DFT results

1. V3Zn in Pmm2: PBEsol ΔE$_f$ 0.1 eV per atom
2. tetragonal Sr$_2$TiNbO$_6$ in P4/mmm, biaxial ε$_∥$ = +0.5%, (001) plane: PBE density of states N(E) averaged over approximately E$_F$ ± 0.2 eV 0.200 states/eV per atom
3. cubic La$_2$MnNiO$_6$ in Fm$\bar{3}$m: r2SCAN+rVV10 net magnetization 0.5 Bohr magnetons per atom; vs measured: La2MnNiO6 (P21/c): saturation moment per atom = 0.424 μB (polycrystal, magnetisation at 5 K and 5 T)
4. Al₄TeSeS₂ in P3m1, no. 156: GW (G₀W₀@PBE) calculated direct gap E$_g$,dir 2.208 eV